First-principles data

- NiSi₃Ti [Cmmm]: r2SCAN meta-GGA calculated band gap 0.00 eV
- Co₂Pt [P3̄m1], +2% biaxial strain parallel to (0001), zero out-of-plane strain: PBEsol+DMFT largest lasting moment of a d shell in the paramagnet 1.133 μB, largest instantaneous moment of a d shell 1.744 μB, mass enhancement of the quasiparticles 2.717
- Fe₂PtRh₅ [I4/mmm], (001) biaxial strain, ε = +1.5%: DFT (PBEsol) density of states within about 0.2 eV of the Fermi level 0.999 states/eV per atom, spin polarisation near the Fermi level 25.11 %, largest spin moment on one atom 3.000 μB, energy relative to the unstrained cell 6.188 meV/atom, mean in-plane stress, positive in tension 4.847 GPa
- AuHfNi₂Zr [Cmmm], (001) biaxial strain, ε = -1%: r2SCAN meta-GGA (remark: doubtful) density of states within about 0.2 eV of the Fermi level 0.575 states/eV per atom
- Sc2BiS [R-3m]: SevenNet-l3i5 (machine-learned potential) lowest optical phonon at the zone centre (negative if imaginary) 60.87 cm⁻¹
- IrRb₄S₄ [C2/m]: r2SCAN meta-GGA (remark: not the ground state) shear modulus (Hill average) 9.28 GPa, Young's modulus (Hill average) 24.06 GPa, largest spin moment on one atom 1.386 μB, Poisson's ratio (Hill average) 0.296, longitudinal speed of sound in a polycrystal 2.906 km/s, transverse speed of sound in a polycrystal 1.564 km/s
- C16H12N8Se2 [P-1], at 4.5 GPa: HSE06+D3 volume 8.9 Å³/atom
- Al₂CoMnPt₂Ti₂ [P4̄m2]: HISS (remark: doubtful) volume 13.7 Å³/atom
- C₄S₆ [P2₁/c]: r2SCAN+D3(BJ) (remark: doubtful) electron effective mass 1.49 m_e
- Br₆PdS₂ [P1̄], under an applied pressure of 8 GPa: optB88-vdW (remark: doubtful: the gap is so narrow that the bands may be inverted) hole mass (harmonic mean over directions) 0.523 m_e
- MnNiPd₄ [P1̄]: MACE-MPA-0 (machine-learned potential) elastic Debye temperature 302.4 K
- O₇P₂Si [P6₃/m]: MACE-MPA-0 (machine-learned potential) volume 12.0 Å³/atom [measured: O7P2Si (P21/c): volume = 10.88 Å³/atom (diffraction)]